First-principles data

Task: estimate the CHGNet 0.3.0 (machine-learned potential) result for As1 La2 O8 Ta1 in Cm ((001) plane strained biaxially by -3%).
Answer: energy difference ΔE with respect to the unstrained lattice 9.118 meV atom⁻¹ and average in-plane normal stress (+ tensile, − compressive) -3.524 GPa

Q: What does DFT (LDA) give for rock-salt potassium iodide?
A: The atomic volume is 39.1 A^3/atom.
As measured, it has a volume of 43.78 Å³/atom (diffraction).

Task: estimate the DFT (LDA) result for Cd4 S1 Se3 in P4/mmm (remark: doubtful: it includes the strain energy of another functional's geometry).
Answer: ΔHf -0.48 eV atom⁻¹

Q: What does PET-OMAD-S (machine-learned potential) give for Cd1 Se1 Te5 Zn5 in P3m1 ((11-20) plane strained biaxially by +0.8%)?
A: The atomic volume is 28.3 A^3/atom.

Q: What does DFT-PBEsol give for Ni1 Pd1 in P-6m2?
A: The ρ is 10.75 g/cm³, the average nearest-neighbor distance ⟨dNN⟩ is 2.590 Å, the unit-cell parameter a is 2.657 Å, the c is 4.174 Å and the Pd-site bond length averaged over the 12 nearest neighbours is 2.623 Å.

Q: What does DFT-r2SCAN give for Nb1 Pt1 Ti2 in Fm-3m?
A: The ΔHf is -0.58 eV atom⁻¹.

Task: estimate the DFT-PBE result for Al1 La2 O6 Sc1 in P4/mmm.
Answer: unit-cell parameter a 5.541 Å, c 3.989 Å, ρ 6.044 g/cm³, average nearest-neighbor distance ⟨dNN⟩ 2.087 Å, shortest La–X distance (X in the first shell) 2.770 Å and longest center-to-vertex distance in the La coordination polyhedron 2.797 Å

Q: What does PET-OMat-S (machine-learned potential) give for CuMgSe2 in R3m (-2% uniaxial strain along [0001])?
A: The energy difference ΔE with respect to the unstrained lattice is 1.525 meV atom⁻¹ and the uniaxial normal stress (compression negative) is -1.026 GPa.

Task: estimate the DFT-r2SCAN result for HfZrO4 in R-3m.
Answer: atomic volume 10.9 A^3/atom

Task: estimate the DFT-PBE result for Cs1 La1 S2 in R-3m.
Answer: atomic volume 33.1 A^3/atom

Task: estimate the BLYP result for Al3 As5 Ga2 in R3m.
Answer: calculated minimum direct band gap 0.457 eV

Task: estimate the DFT-PBE result for Fe1 Ge2 La1 Pd1 in F222 ((001) plane strained biaxially by -0.8%).
Answer: net spin moment 0.00 μB/atom

Task: estimate the MACE-MPA-0 (machine-learned potential) result for hafnia in P4_2/nmc (biaxially strained by -3% in the (001) plane, cell otherwise fixed).
Answer: energy difference ΔE with respect to the unstrained lattice 40.44 meV atom⁻¹ and average in-plane normal stress (+ tensile, − compressive) -20.51 GPa

Task: estimate the HSEsol result for a 2D form of Ge1 S2 Sn1 (cell parameters taken from SnGeSe2).
Answer: calculated VBM–CBM gap 2.34 eV

Q: What does DFT-PBEsol give for dicalcium nitride in R-3m?
A: The atomic volume is 23.2 A^3/atom.
Experiment gives it a volume of 24.02 Å³/atom (298 K, diffraction).

Q: What does DFT (LDA) give for Al2 Ga1 In1 O6 in Cm (uniaxial strain ∥ [001]: +0.5%)?
A: The atomic volume is 10.1 A^3/atom.